Calculated properties

r2SCAN predicts that MoAl (P4/nmm) has a cell volume per atom of 15.2 A^3/atom.

r2SCAN predicts that silicon carbide (SiC) (C2/m) (under uniaxial strain of -3.6% in the [100] direction) has a cell volume per atom of 10.5 A^3/atom. In the lab, unstrained SiC (R3m) shows a volume of 10.33 Å³/atom (diffraction).

PBEsol gives B$_2$Ga$_2$Al$_3$Sb$_7$ (R3m) a cell volume per atom of 25.7 A^3/atom.

PET-OMat-S (machine-learned potential) predicts that LaHfNi (P4/nmm) has a cell volume per atom of 23.0 A^3/atom.

HSE12s predicts that Ca2PtPd (P4/mmm) has a cell volume per atom of 21.5 A^3/atom.

r²SCAN+D4+SOC predicts that Cd$_4$Cu$_4$S$_7$Se (P3m1) has a cell volume per atom of 21.0 A^3/atom.

r2SCAN predicts that HfMoSn$_2$S$_8$ (C2/m) (P = 1 GPa) has a cell volume per atom of 22.6 A^3/atom.

PBEsol gives AuAgSn$_4$ (P4/mmm) a cell volume per atom of 24.9 A^3/atom.

OFR2 predicts that V2Al (I4/mmm) has a cell volume per atom of 13.9 A^3/atom.

SCAN gives TiSi$_2$C$_3$ (P3m1) a cell volume per atom of 11.2 A^3/atom.

HSE06 gives SrCu$_2$O$_3$ (Pmmn) a cell volume per atom of 13.3 A^3/atom.

PBEsol predicts that Zr$_2$MoAu (Fm$\bar{3}$m) (ε$_{biax}$ = +1% in the (001) plane) has a cell volume per atom of 18.7 A^3/atom.